Formula, Symmetry, Case, lab value, Functional, Remark, Result
HfZr5N3 (110), "Cmmm, orthorhombic", -, -, r²SCAN, -, work function 3.7 eV
Cd(C4H4N2)(SCN)2, P21/m, -, -, r²SCAN+D4, -, formation energy 0.0 eV per atom
inverse Heusler Fe2CoSi, "F-43m, cubic", -, -, r²SCAN, -, surface energy of the lowest termination of the easiest face 2.04 J/m²; work function of the lowest termination of the easiest face 4.67 eV
Sn15IrTe16, "Im-3m, cubic", -, -, r²SCAN+rVV10, -, density 6.78 g/cm³; energy above competing phases 78 meV/atom; cohesive energy 3.33 eV/atom; states at Fermi level 0.17 per eV per atom
MgTa2N4, Cmcm, interstitial Fe, -, r²SCAN, may include the filling of a band, binding energy of one added Fe atom -1.92 eV
CuBeGaSe3, "C222_1, orthorhombic", -, -, r²SCAN, -, formation energy -0.7 eV per atom
SrY2O4, Pnma, -, band gap = 6.1 eV (vacuum-ultraviolet reflectance), HSE06, -, calculated band gap 5.3 eV
Ti6CN2, "P4_2/mnm, tetragonal", dilute Au dopant, -, r²SCAN, -, heat of solution of Au 3.12 eV; heat of solution of Au at saturation 4.60 eV; change of volume by one atom of Au 14.6 Å³